Computed values

* CsK2Br3 (space group Immm), (010) surface, 13.7 Å film: HISS calculated band gap E$_{g}$ 5.9 eV
* InAl$_{3}$As$_{3}$P (space group Pm): LDA calculated band gap E$_{g}$ 1.1 eV
* (11$\bar{2}$0)-oriented InAl$_{3}$P$_{2}$Sb$_{2}$ surface (space group P3m1), 8.3 Å film: HISS+SOC calculated band gap E$_{g}$ 2.0 eV
* YMn₂GeSi (space group I4mm): HSE06 calculated band gap E$_{g}$ 0.0 eV
* (010)-oriented trilithium niobate surface (space group Pmn2$_{1}$), 11.2 Å film: HSE06 calculated band gap E$_{g}$ 6.5 eV
* Co$_{3}$PdPtNi$_{3}$ (space group Fmmm): PBEsol calculated band gap E$_{g}$ 0.0 eV
* (110)-oriented YScCu$_{2}$ surface (space group P4/mmm), 7.0 Å film: HSE06 calculated band gap E$_{g}$ 0.0 eV
* (100)-oriented In$_{2}$Ga$_{3}$P$_{4}$As surface (space group Imm2), 6.0 Å film: HSE06 calculated band gap E$_{g}$ 0.8 eV
* MgPb4S4Se (space group Imm2), (100) surface, 6.1 Å film: mBEEF calculated band gap E$_{g}$ 0.0 eV
* CaLa$_{2}$Zn (space group Immm): HSE03 calculated band gap E$_{g}$ 0.0 eV
* cubic perovskite cesium cadmium tribromide: HSE06@PBE calculated band gap E$_{g}$ 1.8 eV; vs measured: CsCdBr3 (P63/mmc): optical gap 4.1 eV (experimental value quoted from earlier work)
* (100)-oriented FeRhPd surface (space group P4/nmm), 4.0 Å film: HSE06 calculated band gap E$_{g}$ 0.0 eV
* Cd$_{2}$HgTe$_{3}$, slab cut parallel to the (010) plane, about 14 Å thick ({110} on the underlying cubic axes), with Se for the outermost Te: PBEsol calculated band gap E$_{g}$ 0.6 eV
* (100)-oriented scandium nickel borocarbide surface (space group I4/mmm), 6.7 Å film: PBEsol calculated band gap E$_{g}$ 0.0 eV; vs measured: bulk ScNi2B2C (I4/mmm): band gap 0 eV (a metal, no gap)
* TiAuAlGa (space group Pmmm): PBEsol+DMFT calculated band gap E$_{g}$ 0.0 eV
* (11$\bar{2}$0)-oriented IrRh$_{2}$Pt surface (space group R$\bar{3}$m), 12.2 Å film: r²SCAN calculated band gap E$_{g}$ 0.0 eV
* (10$\bar{1}$0)-oriented Sc$_{4}$IrCu$_{2}$Zn surface (space group R$\bar{3}$m), 5.3 Å film: HSE06 calculated band gap E$_{g}$ 0.0 eV
* (110)-oriented Al$_{2}$GeTe surface (space group I$\bar{4}$2d), 6.3 Å film: MS-PBEl (remark: doubtful: the gap is so narrow that the bands may be crossed or inverted) calculated band gap E$_{g}$ 0.1 eV
* (100)-oriented CaNiSiGe$_{2}$ surface (space group I4mm), 6.3 Å film: r²SCAN calculated band gap E$_{g}$ 0.0 eV
* Bi$_{2}$In$_{2}$Te$_{5}$S (space group Pm): r²SCAN+D3(BJ) calculated band gap E$_{g}$ 0.4 eV
* (010)-oriented diyttrium triselenide surface (space group C2/c), 6.0 Å film: HSE06 calculated band gap E$_{g}$ 3.0 eV
* Ti$_{6}$N$_{2}$O (space group P$\bar{3}$1m): HSE06 calculated band gap E$_{g}$ 0.0 eV
* W2Te3Se3 (space group P-1): HSE06 calculated band gap E$_{g}$ 0.0 eV
* (11$\bar{2}$0)-oriented MgPbSe$_{2}$ surface (space group R3m), 6.0 Å film: HSE06 calculated band gap E$_{g}$ 2.3 eV
* (001)-oriented Rb$_{2}$CdO$_{2}$ surface (space group Pbcn), 6.3 Å film: SG4 calculated band gap E$_{g}$ 1.0 eV
* (010)-oriented PdGa$_{3}$Sn surface (space group P2$_{1}$/m), 7.8 Å film: HSEsol calculated band gap E$_{g}$ 0.0 eV
* SrMg$_{4}$Ge$_{3}$ (space group P4/mmm): vdW-DF3-opt1 calculated band gap E$_{g}$ 0.0 eV
* (100)-oriented Ba$_{8}$Au$_{2}$P surface (space group C2/m), 6.6 Å film: r²SCAN calculated band gap E$_{g}$ 0.0 eV
* TaWAu, slab cut parallel to the (100) plane, about 8 Å thick, with Cu for the outermost Au: HISS calculated band gap E$_{g}$ 0.0 eV
* (100)-oriented barium zinc oxysulfide surface (space group Pca2$_{1}$), 9.4 Å film: HSEsol (remark: doubtful: differences from other cells or methods may come from unequal k-meshes, smearings or other settings) calculated band gap E$_{g}$ 3.2 eV; vs measured: bulk BaZnOS (Cmcm): band gap 3.9 eV (powder, diffuse reflectance)
* (010)-oriented GaAlNSb surface (space group Cc), 7.5 Å film: MS1 calculated band gap E$_{g}$ 0.7 eV
* Ta (space group Im-3m), (001) surface, 4.9 Å film: HSE06 calculated band gap E$_{g}$ 0.0 eV; vs measured: bulk Ta (Im-3m): band gap 0 eV (a metal, no gap)